Calculated properties

[SevenNet-0+D3(BJ) (machine-learned potential)] Ga8P5As3 (space group Pm) (remark: without LO-TO splitting): ω_max(Γ) = 337 1/cm
[MACE-MPA-0 (machine-learned potential)] FePtNi2 (space group P3m1) (remark: without LO-TO splitting): ω_max(Γ) = 262 1/cm
[DFT (PBEsol)] perovskite KNiF3 (space group Pm-3m), +1.6% biaxial strain in the (001) plane, other dimensions held (remark: doubtful; without LO-TO splitting): ω_max(Γ) = 455 1/cm [experiment: unstrained KNiF3 (Pm-3m): highest zone-centre phonon = 447.5 cm⁻¹ (infrared reflectivity fit)]
[DFT (r2SCAN)] BaHg (space group Pm-3m), on the lattice of SrHg (remark: without LO-TO splitting): ω_max(Γ) = 94 1/cm
[PET-OMAD-S (machine-learned potential)] ZrCd2 (space group I4/mmm) (remark: without LO-TO splitting): ω_max(Γ) = 165 1/cm
[SevenNet-0 (machine-learned potential)] CuCrTe2 (space group P-4m2) (remark: without LO-TO splitting): ω_max(Γ) = 203 1/cm
[DFT (r2SCAN)] La2InAl2Sb (space group Imm2) (remark: without LO-TO splitting): ω_max(Γ) = 334 1/cm
[MACE-MPA-0 (machine-learned potential)] HfWN2 (space group P-6m2) (remark: without LO-TO splitting): ω_max(Γ) = 397 1/cm
[PET-OMAD-S (machine-learned potential)] TeMoO6 (space group P4mm) (remark: without LO-TO splitting): ω_max(Γ) = 919 1/cm
[PET-OMat-S+D3(BJ) (machine-learned potential)] YInGa2N4 (space group I-4) (remark: without LO-TO splitting): ω_max(Γ) = 615 1/cm
[Tersoff (force field)] SiGe (space group Ama2), -2% uniaxial strain along [010] (remark: without LO-TO splitting): ω_max(Γ) = 503 1/cm [experiment: Si0.5Ge0.5 (diamond-type random alloy, Fd-3m): highest zone-centre phonon = 490 cm⁻¹ (film, 300 K, Raman scattering)]
[DFT (LDA)] LiNiF4 (space group Cmmm) (remark: without LO-TO splitting): ω_max(Γ) = 644 1/cm
[DFT (PBEsol)] Pb2SnTiO6 (space group P4mm) (remark: without LO-TO splitting): ω_max(Γ) = 730 1/cm
[DFT (PBEsol)] SnGe2SiO8 (space group Cmmm), -1.5% uniaxial strain along [100] (remark: without LO-TO splitting): ω_max(Γ) = 843 1/cm
[EAM (force field)] NiCu3 (space group Pm-3m) (remark: without LO-TO splitting): ω_max(Γ) = 289 1/cm
[SevenNet-0 (machine-learned potential)] CaNb2Se6 (space group P42/mnm) (remark: without LO-TO splitting): ω_max(Γ) = 241 1/cm
[DFT (r2SCAN)] cubic BaZrO3 (space group Pm-3m), at 5 GPa (remark: without LO-TO splitting): ω_max(Γ) = 532 1/cm [experiment: BaZrO3 (cubic perovskite, Pm-3m) at ambient pressure: highest zone-centre phonon = 520 cm⁻¹ (ceramic, IR spectroscopy)]
[DFT (PBEsol)] GeSi3 (space group R3m), +1.5% biaxial strain in the (0001) plane (remark: without LO-TO splitting): ω_max(Γ) = 475 1/cm [experiment: Si0.75Ge0.25 (diamond-type random alloy, Fd-3m): highest zone-centre phonon = 502 cm⁻¹ (film, 300 K, Raman scattering)]
[DFT (PBEsol)] Sc4AlInN6 (space group Pm) (remark: without LO-TO splitting): ω_max(Γ) = 671 1/cm
[DFT (PBEsol)] Ga2Al3As5 (space group R3m) (remark: without LO-TO splitting): ω_max(Γ) = 378 1/cm
[DFT (r2SCAN)] monoclinic NaOH (space group P21/m), +2% biaxial strain in the (001) plane (remark: without LO-TO splitting): ω_max(Γ) = 3803 1/cm
[SevenNet-0+D3(BJ) (machine-learned potential)] wurtzite gallium phosphide, +1% uniaxial strain along [11-20], other dimensions held (remark: without LO-TO splitting): ω_max(Γ) = 325 1/cm [experiment: unstrained GaP (zinc blende, F-43m): highest zone-centre phonon = 367 cm⁻¹ (Raman spectroscopy)]
[MACE-MPA-0 (machine-learned potential)] YAlInN3 (space group P3m1) (remark: without LO-TO splitting): ω_max(Γ) = 568 1/cm
[DFT (PBEsol)] KCuH3 (space group I4/mcm), -1.2% uniaxial strain along [110] (remark: doubtful: the cells may differ in a second way, such as a distortion that only some of them made, so their differences needn't come from the stated change; without LO-TO splitting): ω_max(Γ) = 1508 1/cm